Simulation summary

PET-OMat-S (machine-learned potential) run on orthorhombic W2TiVO8 in Pmmm (remark: doubtful: it relaxed to a cell whose proportions differ from the given one's by over 8%) finished: average volume per atom = 11.5 Å³ per atom
DFT (LDA) run on RuCoNiSi6 in Imm2 finished: average volume per atom = 13.2 Å³ per atom
DFT-PBEsol run on TiTaSi4 in Amm2, +0.75% biaxial strain in the (001) plane finished: average volume per atom = 14.4 Å³ per atom
PET-OMAD-S (machine-learned potential) run on monoclinic ZrTaSi2 in P2_1/m, -0.8% uniaxial strain along [001] finished: average volume per atom = 16.0 Å³ per atom
SevenNet-0 (machine-learned potential) run on rhombohedral ordered CoGe0.25Si0.75 in R3, +2% uniaxial strain along [11-20] finished: average volume per atom = 11.3 Å³ per atom
MACE-MPA-0 (machine-learned potential) run on orthorhombic ordered SrHf0.5Ti0.5O3 in Amm2, -1.5% uniaxial strain along [010] finished: average volume per atom = 13.3 Å³ per atom
PET-OMAD-S (machine-learned potential) run on orthorhombic TaTi3Si4 in Pmmm, +0.8% biaxial strain in the (001) plane finished: average volume per atom = 14.7 Å³ per atom
DFT (LDA) run on 2H-gallium monosulfide, -2.25% biaxial strain in the (0001) plane finished: average volume per atom = 20.0 Å³ per atom [observed: unstrained GaS (P63/mmc): volume = 21.57 Å³/atom (diffraction)]
rigid-ion Morse (force field) run on monoclinic scandium orthoaluminate in C2/m, -0.75% uniaxial strain along [100] finished: average volume per atom = 10.9 Å³ per atom [observed: unstrained ScAlO3 (Pnma): volume = 9.30 Å³/atom (293 K, diffraction)]
rev-vdW-DF2 run on ScZn2Se3F in P-6m2, at 4 GPa finished: average volume per atom = 17.1 Å³ per atom
PET-OMat-S (machine-learned potential) run on trigonal Hf2NbMoN4 in P3m1, +1.6% biaxial strain in the (0001) plane finished: average volume per atom = 11.6 Å³ per atom
DFT-PBEsol run on trigonal CrNiTe2 in P-3m1, +1.5% uniaxial strain along [11-20] finished: average volume per atom = 19.0 Å³ per atom
MEAM (force field) run on Fe2CoNi in P4/mmm, +1% biaxial strain in the (001) plane finished: average volume per atom = 11.5 Å³ per atom
MACE-MPA-0 (machine-learned potential) run on orthorhombic Mg3Hf2O7 in Cmc2_1, +1.5% biaxial strain in the (001) plane finished: average volume per atom = 11.9 Å³ per atom
MACE-MPA-0 (machine-learned potential) run on K2NaAlAs2 in Ibam finished: average volume per atom = 27.4 Å³ per atom
PET-MAD-S 1.6+D3(BJ) (machine-learned potential) run on hexagonal ordered WS0.5Se1.5 in P-6m2, -1% uniaxial strain along [11-20] finished: average volume per atom = 19.9 Å³ per atom
MS2 run on trigonal GaAl2AsSb2 in P3m1 finished: average volume per atom = 26.8 Å³ per atom
DFT-PBEsol run on orthorhombic AuCuSn2 in Pmma finished: average volume per atom = 20.5 Å³ per atom
DFT-PBEsol run on cubic Mg3Pd3As4 in P-43m, +1.6% uniaxial strain along [111] finished: average volume per atom = 20.9 Å³ per atom
DFT-PBEsol run on monoclinic YInSc5N7 in Cm, +1% biaxial strain in the (001) plane finished: average volume per atom = 12.0 Å³ per atom
DFT-r2SCAN run on cubic Sr6N2BiP in Fm-3m finished: average volume per atom = 27.3 Å³ per atom
PET-MAD-S 1.6+D3(BJ) (machine-learned potential) run on indium monoarsenide, -1% uniaxial strain along [111] finished: average volume per atom = 27.9 Å³ per atom [observed: unstrained InAs (F-43m): volume = 27.79 Å³/atom (diffraction)]
DFT (LDA) run on hexagonal boron monophosphide in P6_3/mmc finished: average volume per atom = 15.6 Å³ per atom [observed: BP (F-43m): volume = 11.77 Å³/atom (diffraction)]
PET-OMAD-S (machine-learned potential) run on monoclinic In3P2As in Cm, Cm order with 50% unlike pairs finished: average volume per atom = 26.3 Å³ per atom